crystal, space group, system, theory, remark, result, experiment
Mg2Si2SbPAs2, P1, -, DFT (PBEsol), -, conduction-band effective mass 0.40 m_e, -
Ni3Al5, C2/m, -, DFT (PBEsol), -, volume per atom 13 Å³/atom, -
SrAgIn, P-62m, -, r2SCAN+SOC, -, average DOS within approximately ±0.2 eV of the Fermi level 0.578 states/eV per atom, -
BaSrCuAsO, Cm, -, DFT (r2SCAN), -, volume per atom 23 Å³/atom, -
Y3CoZn2, P4/mmm, -, PBEsol+SOC, "doubtful: the average over energy may be far from the value at the Fermi level itself, and can even change the other way", average DOS within approximately ±0.2 eV of the Fermi level 0.780 states/eV per atom, -
HfV2SSe5, P3m1, at the lattice parameters of HfZr2SSe5, HSE12, -, calculated energy band gap 0.0 eV, -
RhCo3Ni2Ga6, I4/mmm, (110)-plane biaxial strain: +3%, SevenNet-0 (machine-learned potential), -, volume per atom 13 Å³/atom, -
tetragonal BaO2, I4/mmm, -, DFT (PBEsol), doubtful, lattice constant c 6.802 Å; shortest Ba–X distance (X any atom) 2.661 Å, "a = 3.811, c = 6.822 Å (diffraction)"